{"formula": "CaZn2Sb2", "sg": "P-3m1, #164", "case": "(11-20) slab, 6.6 Å film", "xc": "PBE", "theoretical direct band gap [eV]": 0.715, "experiment": "bulk CaZn2Sb2 (P-3m1): band gap 0.26 eV (polycrystal, thermal gap from the Seebeck maximum)"}